Calculated properties

Compound, Space group, Case, Functional, Remark, Result, experiment
trigonal PbSi7C8, #156, at p = 5 GPa, GFN1-xTB (tight binding), without LO-TO splitting, ω_max(Γ) 909 1/cm, -
tetragonal Ti2CaSrO6, #121, under +3% shear between [100] and [001], rigid-ion Morse (force field), -, strain energy Es 3.844 meV/atom; shear stress 3.614 GPa, -
cubic PdCuAgSb, #216, cell parameters taken from AgCuPdAl, DFT-r2SCAN, without LO-TO splitting, ω_max(Γ) 207 1/cm, -
GePSe3, P21/c, -, PET-OMAD-S (machine-learned potential), -, bulk modulus 25 GPa, -
alpha-TiNBr, #59, uniaxial strain ε = -4.5% along [001], PBE+D3(BJ), -, theoretical band gap 0.54 eV, -
wurtzite InP, #186, -, vdW-DF-C09, -, "elastic constant C33 124.7 GPa; elastic constant C44 24.23 GPa; Poisson's ratio (Voigt–Reuss–Hill average) 0.300; empirical Vickers hardness estimate 4.466 GPa; speed of sound (longitudinal, polycrystalline) 4.722 km s⁻¹; polycrystalline shear wave velocity 2.522 km s⁻¹", "InP (F-43m): Poisson's ratio 0.36, Knoop hardness 4.51 GPa, longitudinal speed of sound 4.99 km/s, transverse speed of sound 3.1 km/s"
Mo6NiTe8, R-3, -, SevenNet-l3i5 (machine-learned potential), -, elastic constant C11 47.11 GPa; elastic constant C12 37.11 GPa; elastic constant C13 43.53 GPa; elastic constant C33 124.2 GPa; elastic constant C44 14.58 GPa, -
beta-Si3N4, P63/m, -0.8% biaxial strain in the (0001) plane, GFN1-xTB (tight binding), -, V/N 11.2 Å^3/atom, "unstrained Si3N4 (P63/m): volume 10.39 Å³/atom (200 K, diffraction)"
wurtzite MgTe, #186, uniaxial strain ε = +0.8% along [0001], DFT-PBE, -, strain energy Es 0.286 meV/atom; uniaxial tensile stress (negative in compression) 0.343 GPa, -
orthorhombic HfGeO4, #65, -, SCAN, -, ΔEf -2.80 eV/atom, -
cubic ZrHfBa2O6, #225, +3% axial strain along [110] at fixed cross-section, DFT-PBE, -, mean nearest-neighbor separation 2.290 angstrom; smallest first-neighbour distance of hafnium 2.100 angstrom; first-shell Hf bond distance (max.) 2.130 angstrom, -
trigonal Be2PI, #156, -, DFT-HSE06, -, theoretical lowest direct band-gap energy E_dir 3.756 eV, -
tetragonal Al2Ru, #139, "under biaxial strain of +1% in the (001) plane, other dimensions fixed", MACE-MPA-0 (machine-learned potential), -, strain energy Es 3.295 meV/atom; direction-averaged in-plane stress σip (positive for tension) 3.709 GPa, -
L10 FePt, -, at p = 3 GPa, DFT-r2SCAN, -, magnetic moment 0.00 μB per atom, FePt (P4/mmm) at ambient pressure: net moment 1.7 μB/atom
monoclinic ZrHf3Se8, #12, -1% isotropic strain within the (100) plane, r²SCAN+D3(BJ), doubtful, average electron effective mass 0.44 mₑ, -
tetragonal MnNaAs, #129, +2.4% isotropic strain within the (110) plane, DFT-PBEsol, -, magnetic moment 0.00 μB per atom, -
InGa2AlO6, Cm, "+1.5% biaxial strain in the (100) plane, other dimensions held", DFT-PBE, -, mean nearest-neighbor separation 1.890 angstrom; smallest first-neighbour distance of indium 2.149 angstrom; first-shell In bond distance (max.) 2.252 angstrom, -
TiZrPt2S8, -, atomically thin sheet, rVV10, -, ionisation energy 6.14 eV, -
rhombohedral Ru3Nb2, #166, -, DFT-PBE, -, density 10.48 g/cm3; mean nearest-neighbor separation 2.751 angstrom; length of lattice vector a 2.807 angstrom; c lattice constant 34.08 angstrom; average nearest-neighbor distance at the 12-coordinate Nb site 2.812 angstrom, -
rhombohedral In2Sc3N5, #166, at p = 2 GPa, DFT-PBEsol, -, theoretical lowest direct band-gap energy E_dir 1.777 eV, -
orthorhombic PtSi, -, at p = 6 GPa, DFT-PBEsol, -, length of lattice vector a 5.530 angstrom; lattice constant b 3.570 angstrom; c lattice constant 5.865 angstrom; density 12.80 g/cm3; mean nearest-neighbor separation 2.412 angstrom; smallest first-neighbour distance of silicon 2.412 angstrom, "PtSi (orthorhombic, Pnma) at ambient pressure: density 12.47 g/cm³; PtSi (Pnma): a = 5.595, b = 3.603, c = 5.932 Å (diffraction, on the paper's own axes)"
CaCuGaP2, I-4m2, -, WC, -, elastic constant C11 170.4 GPa; elastic constant C12 33.32 GPa; elastic constant C13 38.59 GPa; elastic constant C33 119.5 GPa; elastic constant C44 -5.28 GPa, -
In3GaP4, P-43m, -, DFT-PBEsol, -, lowest zone-centre optic mode frequency (negative when imaginary) 62.34 1/cm; birefringence (ne − no) 0.000, -
trigonal Al3GaN4, #156, uniaxial strain ε = +1.6% along [0001], DFT (LDA), -, length of lattice vector a 3.100 angstrom; c lattice constant 10.17 angstrom; density 4.054 g/cm3; mean nearest-neighbor separation 1.895 angstrom; smallest first-neighbour distance of aluminum 1.888 angstrom; first-shell Al bond distance (max.) 1.903 angstrom, -
monoclinic Pd3PtGe2Si2, #6, -, optB88-vdW, -, theoretical band gap 0.00 eV, -
wurtzite GaP, -, -, PET-MAD-S 1.6 (machine-learned potential), -, total energy with respect to the R-3m structure -123.0 meV/atom, -
rhombohedral As4S3Te3, #160, -, PBE+D3(BJ), -, ΔEf -0.11 eV/atom, -
orthorhombic In2ScYN4, #74, "Imma ordering, 62% unlike pairs", MACE-MPA-0 (machine-learned potential), -, ΔEf -0.75 eV/atom, -
AgIn, C2/m, -3.6% biaxial strain in the (001) plane, DFT-r2SCAN, without LO-TO splitting, ω_max(Γ) 159 1/cm, -
tetragonal Nb2CaBaO6, #123, -, DFT-PBEsol, -, density 5.839 g/cm3; mean nearest-neighbor separation 2.165 angstrom; length of lattice vector a 4.029 angstrom; c lattice constant 8.046 angstrom; average nearest-neighbor distance at the 12-coordinate Ba site 2.888 angstrom, -
orthorhombic GeSi2O6, #21, +2% isotropic strain within the (100) plane, DFT-PBE, -, theoretical band gap 4.37 eV, -
InCuSn2, Pmma, -, SevenNet-l3i5 (machine-learned potential), without LO-TO splitting, ω_max(Γ) 180 1/cm, -